Calculated properties

| Formula | Symmetry | System | experimental value | Functional | Result |
|---|---|---|---|---|---|
| NbOBr2 | C2/m | gap: HSE06, wavelength: 589, thickness: 500 | - | DFT-r2SCAN | calculated Kane energy parameter of the lowest vertical band-to-band transition 0.00 eV |
| CdI2-type MnI2 | - | - | MnI2 (P-3m1): band gap = 4.4 eV (film, 1 layer, scanning tunnelling microscopy and spectroscopy) | DFT-HSE06 | calculated band-gap energy 3.62 eV |
| CsZn2Sb2 | I4/mmm | - | - | phonons alone in r2SCAN, at 300 K | electronic mean free path ℓ at T = 300 K calculated with r²SCAN 8.0 nm |
| LaAgSb2 | P4/nmm | - | - | DFT-PBE | E_form -0.75 eV atom⁻¹ |
| elpasolite K2LiAlH6 | - | - | K2LiAlH6 (R-3m): density = 1.571 g/cm³ | DFT-r2SCAN | density 1.67 g cm⁻³; formation energy with respect to competing phases 7 meV atom⁻¹; cohesive energy per atom 2.45 eV atom⁻¹ |
| Li3SbS3 | R3m | - | - | r2SCAN, of the electrons alone, at long wavelengths | refraction index 2.221; birefringence 0.145 |
| Sm3TaO7 | Ama2 | - | - | DFT-PBEsol | density 8.11 g cm⁻³ |
| Pb2SnIF5 | Cm | - | - | DFT-r2SCAN | density 6.92 g cm⁻³; formation energy with respect to competing phases -7 meV atom⁻¹; cohesive energy per atom 3.84 eV atom⁻¹ |
| LaNi2P2 | I4/mmm | - | - | DFT-r2SCAN | K0 102 GPa |
| LaAg2Si2 | I4/mmm | - | volume = 19.63 Å³/atom (diffraction) | DFT-r2SCAN | volume 19.8 Å^3/atom |
| BaTl2Pb2 | I4/mmm | - | - | DFT-r2SCAN | calculated band-gap energy 0.00 eV |
| Ra2SrBr6 | Immm | - | - | DFT-r2SCAN | high-frequency dielectric constant 3.07 |